{"compound": "monoclinic copper germanium sulphide", "method": "DFT (r2SCAN)", "calculated lowest direct bandgap [eV]": 0.432, "lab value": "band gap 1.65 eV (powder, 295 K, quantum-efficiency edge)"}
{"compound": "CdS (cadmium(II) sulfide)", "space_group": "P63mc, no. 186", "system": "at 1.5 GPa", "method": "hybrid DFT (HSE06)", "calculated lowest direct bandgap [eV]": 2.266, "lab value": "CdS (zincblende, F-43m) at ambient pressure: band gap 2.53 eV (0 K, direct)"}
{"compound": "CsNaCdSe2", "space_group": "I-4m2, no. 119", "system": "on the lattice of CsNaCdS2", "method": "hybrid DFT (HSE06)", "calculated lowest direct bandgap [eV]": 2.367}
{"compound": "Hg2Pb2SSeTe2", "space_group": "Cmm2, no. 35", "method": "hybrid DFT (HSE06)", "calculated lowest direct bandgap [eV]": 1.556}
{"compound": "Na2YBiO4", "space_group": "P2/m, no. 10", "method": "hybrid DFT (HSE06)", "calculated lowest direct bandgap [eV]": 3.385}
{"compound": "Mg2ZnO3", "space_group": "P4/nmm, no. 129", "system": "+3% uniaxial strain along [100]", "method": "DFT (r2SCAN)", "calculated lowest direct bandgap [eV]": 3.788}
{"compound": "RbAu3Te2", "space_group": "P-3m1, no. 164", "method": "DFT (LDA)", "calculated lowest direct bandgap [eV]": 1.899}
{"compound": "AgScGeO4", "space_group": "I-4, no. 82", "method": "PBE0", "calculated lowest direct bandgap [eV]": 4.785}
{"compound": "SrCaO2", "space_group": "P4/mmm, no. 123", "method": "AM05", "calculated lowest direct bandgap [eV]": 3.295}
{"compound": "BeCd3Te4", "space_group": "Pmm2", "method": "DFT-PBEsol", "calculated lowest direct bandgap [eV]": 1.050}
{"compound": "BeLiVO4", "space_group": "I-4, no. 82", "system": "+1.5% biaxial strain in the (100) plane", "method": "MN15-L", "calculated lowest direct bandgap [eV]": 4.574}
{"compound": "WMo2S2Se4", "space_group": "Cm, no. 8", "system": "+1.2% uniaxial strain along [010]", "method": "HISS+SOC", "calculated lowest direct bandgap [eV]": 1.733}
{"compound": "La4Sc2O9", "space_group": "P-3m1, no. 164", "method": "DFT (LDA)", "calculated lowest direct bandgap [eV]": 2.820}
{"compound": "Cu2CdSiSe4", "space_group": "Pmn21, no. 31", "system": "+2% uniaxial strain along [100]", "method": "hybrid DFT (HSE06)", "calculated lowest direct bandgap [eV]": 1.545, "E_strained − E_unstrained [meV per atom]": 1.956, "uniaxial stress σ (positive in tension) [GPa]": 1.382}
{"compound": "CaMgPH", "space_group": "R-3m, no. 166", "method": "hybrid DFT (HSE06)", "calculated lowest direct bandgap [eV]": 3.141}
{"compound": "Na2SiSeO6", "space_group": "R3, no. 146", "method": "hybrid DFT (HSE06)", "calculated lowest direct bandgap [eV]": 5.114}